Simulation summary

crystal, symmetry, method, remark, result, lab value
fluorite titanium(IV) oxide, "Fm-3m, #225", PBEsol, -, crystal density 4.865 g cm⁻³; mean nearest-neighbour (NN) spacing 2.069 Å; a 4.777 Å; mean distance between the titanium site and the 8 closest atoms 2.069 Å, TiO2 (α): density = 4.14 g/cm³
Rb2CoSe2, Ibam, PBEsol, not the ground state, formation energy -0.69 eV per atom, -
CaF2-type PtGa2, -, PBEsol, -, mean atomic volume 17.4 Å3/atom, volume = 17.21 Å³/atom (diffraction)
LiAgPtSn, "F-43m, #216", PBEsol, without LO-TO splitting, ω_max(Γ) 329 1/cm, -